Simulation summary

When Li2PbSb2O7 in I4/mmm is calculated with DFT (PBEsol), the computed band gap is 0.5 eV.

We ran r2SCAN+rVV10 on TiPtSe4 in P2/m (remark: doubtful) and found that its density of states within about 0.2 eV of the Fermi level is 0.147 states/eV per atom.

When YLuTa2O8 in P2 (at 1.5 GPa) is calculated with DFT (PBEsol), the volume is 12 Å³ per atom.

We ran DFT (PBEsol) on Au3Ag2 in P-3m1 and found that its formation energy is 0.1 eV per atom.

When EuAgAs in P6_3/mmc is calculated with DFT (PBE), the computed band gap is 0.0 eV.

We ran GLLB-SC on kalsilite (KAlSiO4) in P6_3 (+1% biaxial strain in the (0001) plane) and found that its computed band gap is 8.6 eV.

We ran DFT (PBE) on HfZrSnO6 in P3m1 (at 10 GPa) and found that its hole mass (harmonic mean over directions) is 0.975 m_e.

We ran PET-OMat-S (machine-learned potential) on PdNi in P4/nmm and found that its formation energy is 0.0 eV per atom.

When HfNb2O6 in C222 is calculated with PET-OMat-S (machine-learned potential), the lowest optical phonon at the zone centre (negative if imaginary) is 64.92 cm⁻¹.

When wurtzite aluminum arsenide in P6_3mc is calculated with GFN1-xTB (tight binding), the lowest optical phonon at the zone centre (negative if imaginary) is 38.14 cm⁻¹.

We ran SevenNet-0+D3(BJ) (machine-learned potential) on AgYOS in Pmm2 and found that its formation energy is -1.7 eV per atom.

When ordered Ge1.5Si1.5N4 in P-6 (-1.5% biaxial strain in the (0001) plane) is calculated with PBE+D3, the mean electron effective mass is 0.43 electron masses.

When purple plague (AuAl2) (+1.6% uniaxial strain along [001]) is calculated with DFT (PBE), the lowest optical phonon at the zone centre (negative if imaginary) is 216.3 cm⁻¹.

We ran PET-OMat-S (machine-learned potential) on HfSi3O8 in P2 (-1.5% biaxial strain in the (001) plane) and found that its volume is 9 Å³ per atom.

When body-centered cubic silver is calculated with GFN1-xTB (tight binding), the volume is 19 Å³ per atom. In the lab, Ag (Fm-3m) shows a volume of 17.05 Å³/atom (293 K, diffraction).

We ran DFT (PBEsol) on CdCr2SiO6 in P-3m1 and found that its net magnetic moment is 0.4 μB per atom.

We ran PBE+D3(BJ) on CdB2I8 in P-3m1 and found that its density is 4.292 g/cm³, its mean distance to the nearest neighbour is 2.315 Å, its lattice constant a is 7.604 Å, its lattice constant c is 8.880 Å and its mean distance from the Cd site to its 6 nearest neighbours is 3.053 Å.

We ran DFT (PBEsol) on lonsdaleite (C) in P63/mmc (remark: without LO-TO splitting) and found that its highest zone-center phonon frequency is 1310 cm⁻¹. As measured, C (diamond, Fd-3m) has a highest zone-centre phonon of 1332 cm⁻¹ (single crystal, Raman).

When ordered In0.6Ga0.4Sb in R3m (-2% biaxial strain in the (0001) plane) is calculated with MACE-MPA-0 (machine-learned potential), the volume is 33 Å³ per atom.

We ran r2SCAN meta-GGA on CsCl-type LaZn in Pm-3m and found that its density of states within about 0.2 eV of the Fermi level is 1.008 states/eV per atom and its mean Fermi velocity is 4.051 10⁵ m/s.

We ran DFT (PBEsol) on HfZr3O8 in P-42m (-2% biaxial strain in the (110) plane) and found that its energy relative to the unstrained cell is 8.848 meV/atom and its mean in-plane stress, positive in tension is -5.926 GPa.

We ran DFT (PBEsol) on CuAu-ordered AlGaN2 in P-4m2 (+1% biaxial strain in the (001) plane) and found that its strain normal to the (001) plane is -1.134 %.

We ran DFT (PBE) on CSi3O8 in P3 and found that its mean electron effective mass is 0.57 electron masses.

When Sr2ZrSnO6 in Fm-3m is calculated with DFT (PBE) (remark: doubtful: it includes the strain energy of another functional's geometry), the formation energy is -2.8 eV per atom.

We ran DFT (PBEsol) on ZrTi5N6 in C2/m (+1.5% uniaxial strain along [100]) and found that its lattice constant a is 5.315 Å, its lattice constant b is 9.041 Å, its lattice constant c is 5.215 Å, its density is 5.835 g/cm³, its mean distance to the nearest neighbour is 2.095 Å and its shortest distance from N to its first shell of neighbours is 2.066 Å.

We ran DFT (PBEsol) on Mn5Co4Pt in P4/mmm and found that its density is 9.939 g/cm³, its mean distance to the nearest neighbour is 2.465 Å, its lattice constant a is 2.852 Å, its lattice constant c is 14.49 Å and its mean distance from the Pt site to its 8 nearest neighbours is 2.634 Å.

When AuCu2SbO4 in P2/m is calculated with MACE-MPA-0 (machine-learned potential), the lowest optical phonon at the zone centre (negative if imaginary) is -96.34 cm⁻¹.

When B2 rhodium aluminide in Pm-3m is calculated with DFT (PBE), the density of states within about 0.2 eV of the Fermi level is 0.278 states/eV per atom.

We ran DFT (PBEsol) on a 2D form of WMoS2Te2 (+2.4% biaxial strain in its plane) and found that its electron affinity is 4.1 eV.

We ran HSE06+D3(BJ)-ATM on zinc blende germanium carbide (+1.2% uniaxial strain along [111]) and found that its computed band gap is 2.4 eV.

We ran DFT (PBE) on a 2D form of TiSeTe and found that its computed band gap is 0.1 eV.

We ran DFT (PBEsol) on B2 YZn and found that its density of states within about 0.2 eV of the Fermi level is 1.161 states/eV per atom, its mean Fermi velocity is 2.862 10⁵ m/s, its shear modulus (Hill average) is 34.41 GPa, its Young's modulus (Hill average) is 87.91 GPa, its elastic constant C11 is 94.86 GPa and its elastic constant C12 is 51.28 GPa. As measured, it has a C11 of 99.7 GPa (single crystal, single-crystal measurement) and a C12 of 46.5 GPa (single crystal, single-crystal measurement).